At the HSE level, stillwellite-type BaBAsO5 shows a computed minimum direct band gap of 5.87 eV, a computed band gap in the presence of spin-orbit coupling of 5.87 eV, a calculated density of 4.56 g/cm^3 and an energy relative to competing phases of -24 meV per atom. According to HSE, orthorhombic osmium sesquisilicide (Os2Si3) (Pbcn, no. 60) has a computed minimum direct band gap of 1.43 eV. Experiment gives it a band gap of 2.3 eV (Ru2Si3 type, orthorhombic, 300 K, direct). At the HSE level, CuSbS3 (Cc) shows a computed minimum direct band gap of 0.80 eV. According to HSE, double perovskite Ba2ScSbO6 has a computed minimum direct band gap of 5.40 eV. In the lab, it shows a band gap of 4.2 eV (powder, diffuse reflectance). At the HSE level, tetragonal Sr2GaSbO6 (I4/m, no. 87) shows a computed minimum direct band gap of 3.24 eV. According to HSE, tetragonal lithium indate has a computed minimum direct band gap of 4.15 eV, a calculated density of 5.84 g/cm^3 and an energy relative to competing phases of -35 meV per atom. According to HSE, rhombohedral magnesium mercury sulfide Mg4HgS5 (R3m, no. 160) has a computed minimum direct band gap of 2.28 eV, a calculated density of 3.26 g/cm^3 and an energy relative to competing phases of 23 meV per atom. At the HSE level, β-V2O5 (P21/m) shows a computed minimum direct band gap of 3.22 eV. In experiments on V2O5 (Pmmn), the smallest direct gap is 2.3 eV (powder, diffuse reflectance). At the HSE level, orthorhombic lanthanum indium oxide (Pnma, no. 62) shows a computed minimum direct band gap of 4.39 eV. At the HSE level, Zn3Al2Se6 (R3) shows a computed minimum direct band gap of 2.80 eV, a calculated density of 4.50 g/cm^3 and an energy relative to competing phases of 21 meV per atom. At the r²SCAN level, Na2PtO2 (Immm) shows a computed minimum direct band gap of 2.30 eV. According to HSE, holmium dititanate pyrochlore (remark: 4f levels left out) has a computed minimum direct band gap of 4.49 eV. At the r²SCAN level, κ-Ga2O3 (Pna21) shows a computed minimum direct band gap of 3.16 eV. Measurements on it find a smallest direct gap of 4.9 eV (ε (κ)). According to HSE, wurtzite-stannite Cu2MnGeS4 has a computed minimum direct band gap of 2.06 eV and a computed band gap in the presence of spin-orbit coupling of 2.06 eV. In the lab, it shows a band gap of 1.9 eV and a band gap of 2.21 eV (orthorhombic wurtz-stannite, powder, diffuse reflectance UV-vis-NIR). At the HSE level, trigonal potassium palladium carbide K2PdC2 (P-3m1, no. 164) shows a computed minimum direct band gap of 2.31 eV, a calculated density of 2.86 g/cm^3 and an energy relative to competing phases of -5 meV per atom. When it is measured, the smallest direct gap is 2.55 eV (powder, diffuse reflectance). At the HSE level, triclinic lithium niobium oxide LiNb2O5 (P1, no. 1) shows a computed minimum direct band gap of 1.66 eV.